DFT results

formula; space group; experiment; theory; calculated band-gap energy [eV]
CuKRb4Sb2; R-3m; -; HSE06; 1.34
CeCl6K2Rb; P2_1/c; -; HSE06; 4.87
ottemannite tin sesquisulfide; Pnma; band gap = 1.1 eV (single crystal, XPS and inverse photoemission); HSE06; 1.24
Cr2HfS6Sc; R3; -; r2SCAN; 0.00
AsKPd; C2/m; -; HSE06; 0.00
C12H8N4O9; P-1; -; HSE06; 3.26
Ba2O6RuZr; Fm-3m; -; HSE06; 0.88
Ca2MgN4Re; Pmn2_1; -; HSE06; 0.91
ZnC2H6; P2_1/c; -; HSE06; 5.48
O8RuS2; C2/m; -; HSE06; 2.79
F6NpPb; Fm-3m; -; HSE06; 4.25
SSnY2; R-3m; -; r2SCAN; 0.00
Ag3PSe4; P-43n; -; HSE06; 0.95
CaIr2Zr2; I4/mmm; -; r2SCAN; 0.00
C16H14CuO6; P2_1/c; -; r2SCAN+rVV10; 1.44
CeN3Y2; P-3m1; -; HSE06; 0.00
Fe2GdO5Ra; P4/mmm; -; HSE06; 1.49
Nb2NiTe5; Cmcm; -; HSE06; 0.00
RbAg7Br12; Im-3; -; HSE06; 0.00
BaO6PtTa; P312; -; r2SCAN; 0.00
Cr2CsGdO8; P-3m1; -; HSE06; 4.05
Cu2SbSe3; C2/m; -; r2SCAN+rVV10; 0.00
C2CaO6Rb; C2/c; -; r2SCAN; 0.00
SnSb2Te4; Cmcm; -; HSE06; 0.22